First-principles data

1. BaO₃Sr₂ (#164): rigid-ion Morse (force field) V/N 18.2 Å³ per atom
2. Ge₆V₂W (#21): PBE V/N 15.1 Å³ per atom
3. PtSi₂Ti (#31): PET-MAD-S 1.6 (machine-learned potential) V/N 14.3 Å³ per atom
4. zincblende indium(III) nitride: r2SCAN V/N 15.6 Å³ per atom [measured: InN (P63mc): volume = 15.39 Å³/atom (diffraction)]
5. Cu2InScO4 (P-3m1), -0.75% biaxial strain in the (11-20) plane: PBE V/N 13.6 Å³ per atom
6. CsSrCl3 (Cm), -0.75% uniaxial strain along [100]: PET-OMAD-S+D3(BJ) (machine-learned potential) (remark: doubtful) V/N 33.9 Å³ per atom
7. Mo₄Nb₃TaW₄ (#8), ε_[100] = -3%, uniaxial: PBE V/N 16.4 Å³ per atom
8. Al2InGaO6 (P-6m2), at 6 GPa: MACE-MPA-0+D3(BJ) (machine-learned potential) V/N 10.7 Å³ per atom
9. zinc gallium selenide (ZnGa₂Se₄) (#39): PBE+D3(BJ) V/N 24.2 Å³ per atom
10. CdTe₂Zn (#156): Stillinger-Weber (force field) V/N 31.0 Å³ per atom
11. WC-type VN (P-6m2), +1% uniaxial strain along [1-100]: PBEsol V/N 8.4 Å³ per atom [measured: unstrained VN (Fm-3m): volume = 8.79 Å³/atom (diffraction)]
12. CdI2-type magnesium dichloride: CHGNet 0.3.0+D3(BJ) (machine-learned potential) V/N 22.3 Å³ per atom [measured: volume = 22.68 Å³/atom (diffraction)]